{"formula": "RuNbAs", "sg": "F-43m", "xc": "DFT (r2SCAN)", "volume [Å³/atom]": 17}
{"formula": "PrRbSe4", "sg": "P4/nbm", "xc": "r²SCAN+rVV10", "volume [Å³/atom]": 29}
{"formula": "C16H24Cu3N2O22", "sg": "P-1", "xc": "r²SCAN+rVV10", "volume [Å³/atom]": 9}
{"formula": "AgCu3Ca2As4", "sg": "P-4m2", "xc": "DFT (r2SCAN)", "volume [Å³/atom]": 18}
{"formula": "Pd5Te2", "sg": "C2/c", "xc": "DFT (r2SCAN)", "volume [Å³/atom]": 18}
{"formula": "BeBaPH", "sg": "P3m1", "xc": "DFT (r2SCAN)", "volume [Å³/atom]": 17}
{"formula": "Cs2PF8", "sg": "C2/m", "xc": "DFT (r2SCAN)", "volume [Å³/atom]": 21}
{"formula": "Pt8Fe2V", "sg": "C2/m", "xc": "DFT (r2SCAN)", "volume [Å³/atom]": 15}
{"formula": "LiMoSb2O8", "sg": "Cmmm", "xc": "r²SCAN+U", "volume [Å³/atom]": 11}
{"formula": "OsRb2CsCl8", "sg": "P2/m", "xc": "r²SCAN+rVV10", "volume [Å³/atom]": 33}
{"formula": "Al3EuCeO7", "sg": "Cmm2", "xc": "r²SCAN+U", "volume [Å³/atom]": 13}
{"formula": "CdPd2Ce2", "sg": "P4/mbm", "xc": "DFT (r2SCAN)", "volume [Å³/atom]": 24}
{"formula": "Ba2CuIr3O12", "sg": "P-1", "xc": "r²SCAN+U", "volume [Å³/atom]": 13}
{"formula": "SiH", "sg": "P-3m1", "xc": "r²SCAN+rVV10", "volume [Å³/atom]": 16, "experiment": "volume = 17.15 Å³/atom (diffraction)"}
{"formula": "OsRbCsO4", "sg": "I-4", "xc": "r²SCAN+rVV10", "volume [Å³/atom]": 26}
{"formula": "ordered PuBr1.5Cl0.5", "sg": "C2/m", "xc": "r²SCAN+U", "volume [Å³/atom]": 34}
{"formula": "CaHAt", "sg": "P4/nmm", "xc": "r²SCAN+rVV10", "volume [Å³/atom]": 25}
{"formula": "IrYbO3", "sg": "Cmcm", "xc": "DFT (r2SCAN)", "volume [Å³/atom]": 11}
{"formula": "GaFeSrP", "sg": "P4/nmm", "xc": "DFT (r2SCAN)", "volume [Å³/atom]": 21}
{"formula": "Al5Au3Y2", "sg": "Ibam", "xc": "DFT (r2SCAN)", "volume [Å³/atom]": 19}
{"formula": "NaH3", "sg": "C2/m", "xc": "r²SCAN+rVV10", "volume [Å³/atom]": 13}
{"formula": "Sn2Pd4Sr", "sg": "P42/mnm", "xc": "DFT (r2SCAN)", "volume [Å³/atom]": 20}
{"formula": "Fe5Ga3Sn2", "sg": "Cmcm", "xc": "DFT (r2SCAN)", "volume [Å³/atom]": 15}
{"formula": "Sn4Ni15Hf", "sg": "P4/mmm", "xc": "DFT (r2SCAN)", "volume [Å³/atom]": 13}